Calculated properties

Within r2SCAN+rVV10, cubic KBaSb in #216 is found to have a magnetic moment per atom of 0.00 μ_B/atom.
Within the learned potential PET-OMATPES, at its own relaxed structure and not DFT's, monoclinic Y3Fe4O12 in #6 is found to have a MLIP-relaxed volume of 11.12 Å3/atom, a MLIP formation energy (MLIP-relaxed structures) of -2.392 eV atom⁻¹ and a machine-learned force field energy above the hull of competing phases at MLFF-optimised geometries of 47 meV atom⁻¹.
Within r2SCAN+rVV10, rhombohedral potassium tin tribromide in #161 is found to have a V/N of 36.3 Å3/atom.
Within r2SCAN+rVV10, CsPaSe3 in P63/mmc is found to have a crystal density of 5.59 g/cm3, a decomposition energy ΔEd (compound minus competing phases) of 57 meV atom⁻¹ and an E_coh per atom of 4.73 eV atom⁻¹.
Within DFT-r2SCAN, hexagonal KPt2Zn3 in #191 is found to have a shear modulus G of 31 GPa and a tensile modulus of 81 GPa.
Within DFT-r2SCAN, CsMoF4 in P2/m is found to have a highest magnetic moment on any atom of 1.13 μ_B, a net magnetization of 0.00 T and a min(E_non-FM) − EFM of -214.5 meV per magnetic atom.
MgH2F4 in P21/c (orbitals: F H Mg) was studied in r2SCAN+rVV10, where its exfoliation energy equals 14.7 meV/Å^2, its F s-projected share of the highest occupied states of the isolated monolayer equals 0.0 %, its proportion of fluorine p states at the top of the valence band of a free-standing single layer equals 100 %, its H s-projected share of the highest occupied states of the isolated monolayer equals 0.0 %, its Mg s-projected share of the highest occupied states of the isolated monolayer equals 0.0 % and its F s-orbital character of the CBM in the freestanding monolayer equals 18 %.
Within r2SCAN+rVV10, tetragonal Cs2NaTaTe4 in #82 is found to have a crystal density of 4.50 g/cm3 and an E_coh per atom of 3.49 eV atom⁻¹.
rhombohedral Be4OI6 in #146 was studied in r2SCAN+rVV10, where its crystal density equals 4.04 g/cm3, its decomposition energy ΔEd (compound minus competing phases) equals 139 meV atom⁻¹ and its E_coh per atom equals 3.41 eV atom⁻¹.
Within r2SCAN+rVV10, SrFe2Se4 in I422 is found to have a V/N of 25.5 Å3/atom.
Within DFT-PBE, hexagonal SrRh6As4 in #187 is found to have a V/N of 16.2 Å3/atom. As measured, it has a volume of 15.66 Å³/atom (diffraction).
Within DFT-r2SCAN, monoclinic Sr4NI5 in #12 is found to have a V/N of 37.4 Å3/atom.